Simulation summary

revTPSS predicts that L12 trinickel silicide has a bulk modulus of 252 GPa.
GGA-PBE predicts that alpha-bismuth triborate (C2, monoclinic) (remark: it relaxed far from the starting structure) has a bulk modulus of 48 GPa. Experiment gives it a bulk modulus of 38 GPa (high-pressure powder XRD).
rVV10, under hydrostatic pressure predicts that hausmannite (manganese(II,III) oxide) has a bulk modulus of 123 GPa. In the lab, it shows a bulk modulus of 137 GPa (hausmannite, powder, isothermal, K' assumed 4, diamond anvil cell XRD).
r2SCANh predicts that Zr3Al (Pm-3m) has a bulk modulus of 104 GPa.